Calculated properties

Formula; Space group; Method; Net moment [μB per atom]; experiment
KPbMnBr5; C2/c; r²SCAN+U+rVV10; 0.00; -
CaLa3Ni; C2/m; DFT (r2SCAN); 0.03; -
Ba5Mg3; P4/mmm; DFT (r2SCAN); 0.04; -
CeRePO; P4/nmm; DFT (r2SCAN); 0.16; -
NiRuRh4; Pmmm; DFT (r2SCAN); 0.00; -
NbVS5; P21/m; r²SCAN+rVV10; 0.22; -
InWOF2; P4/mmm; r²SCAN+U; 0.00; -
Co6Ga5Ge; Cmmm; DFT (r2SCAN); 0.00; -
Sr3NiNb2O9; P-3m1; r²SCAN+U; 0.00; -
MnNi5Ga2; I4/mmm; DFT (r2SCAN); 0.00; -
Tl2AgCuCl5; Cmc21; r²SCAN+U+rVV10; 0.00; -
MnAu6In; P4/mmm; DFT (r2SCAN); 0.00; -
Ca2LaMgN; P4/mmm; r²SCAN+rVV10; 0.00; -
Ca2MnAlO6; P21/c; r²SCAN+U; 0.40; -
MnRhPdGa; I-4m2; DFT (r2SCAN); 0.00; -
Ti2Ta4W3; P-3m1; DFT (r2SCAN); 0.00; -
Cs2KMoCl6; Fm-3m; r²SCAN+U+rVV10; 0.00; -
Mn2Au6Zn; P42/mnm; DFT (r2SCAN); 0.98; -
MnNi4Pd; F-43m; DFT (r2SCAN); 1.10; -
Ti5TaNb2; Cm; DFT (r2SCAN); 0.00; -
La2Y6Mg; Pnnm; DFT (r2SCAN); 0.00; -
NaCaMgCrSi4O12; C2; r²SCAN+U; 0.15; -
Sc2ZrGa; P4/mmm; DFT (r2SCAN); 0.53; -
NbCoAu; I4mm; DFT (r2SCAN); 0.00; -
Cr3AsN; I4/mcm; DFT (r2SCAN); 0.21; -
PbMn3(BO3)4; R32; r²SCAN+U; 0.55; -
CoGe2; Pnnm; DFT (r2SCAN); 0.32; -
K3Na3ScCl8; R-3m; r²SCAN+rVV10; 0.00; -
Y3Ir2Ge2; Pbcm; DFT (r2SCAN); 0.09; -
CoRh4Pt5; Pmmm; DFT (r2SCAN); 0.00; -
CrVSe5; P21/m; r²SCAN+rVV10; 0.00; -
CeCoGe3; I4mm; DFT (r2SCAN); 0.00; saturation moment per atom = 0.086 μB (single crystal, in a saturating field, along c, magnetization)